According to r²SCAN+D3(BJ)-ATM, CdMg3Te4 (#115) has a calculated minimum vertical band gap of 2.506 eV. Measurements on CdMg3Te4 (alloy, F-43m) find a band gap of 2.8 eV (film).
According to HSE06@PBE, ZnB2ZrO6 (R-3) has a calculated minimum vertical band gap of 6.287 eV.
According to GW (G0W0 from PBE), beta-SiC (+0.5% biaxial strain parallel to (001)) has a calculated minimum vertical band gap of 5.567 eV. When unstrained SiC (3C, F-43m) is measured, the smallest direct gap is 6.0 eV (298 K).
According to PBE0@PBE, Bi2SSeTe (R3m) has a calculated minimum vertical band gap of 0.771 eV.
At the GW (G0W0 from PBE) level, perovskite-type RbNbO3 (#38) shows a calculated minimum vertical band gap of 4.364 eV.
At the optB88-vdW level, Sn2GeTe3 (#164) (under +1.2% shear between [1-100] and [0001]) shows a calculated minimum vertical band gap of 0.382 eV.
According to PBE+D3(BJ), Cd3ZnSe4 (#156) (-2.25% biaxial strain parallel to (0001)) has a calculated minimum vertical band gap of 0.600 eV.
At the HSE06@PBE level, orthorhombic MgSiN2 (#33) (+3% biaxial strain parallel to (010)) shows a calculated minimum vertical band gap of 5.472 eV. In the lab, MgSiN2 (Pna21) shows a smallest direct gap of 6.35 eV (film, optical transmittance).
At the HSE06@PBE level, wurtzite SiGe (#186) (under uniaxial strain of -1% in the [1-100] direction) shows a calculated minimum vertical band gap of 1.007 eV.
At the HSE06@PBE level, SnSiGe2O8 (P-1) (+1% biaxial strain in the (001) plane) shows a calculated minimum vertical band gap of 3.624 eV.
At the DFT (r2SCAN) level, alpha-Si3N4 (#159) shows a calculated minimum vertical band gap of 5.404 eV. Experiment gives Si3N4 (P31c) an optical gap of 5.6 eV (powder, diffuse reflectance edge).
At the hybrid DFT (HSE06) level, MgZnSn2O6 (R3) shows a calculated minimum vertical band gap of 3.642 eV.